Calculated properties

Formula  Space group  Theory  Remark  Result  observed
manganese bismuth telluride  R-3m  r²SCAN  -  Mn spin magnetic moment m_s 4.50 μ_B  ordered moment = 4.04 μB (for Mn, 10 K, neutron powder diffraction)
rock-salt HfN  Fm-3m  r2SCAN, corrected for spin-orbit coupling  -  formation energy -1.87 eV per atom  formation enthalpy = -369.3 kJ/mol (298 K)
h-holmium manganite  -  MS2  4f levels left out  calculated E_g^dir 1.10 eV  optical gap = 1.35 eV (powder, absorption edge)
Y3Ga5O12  Ia-3d  r2SCAN0  -  volume 11.4 Å³ per atom  volume = 11.55 Å³/atom (diffraction)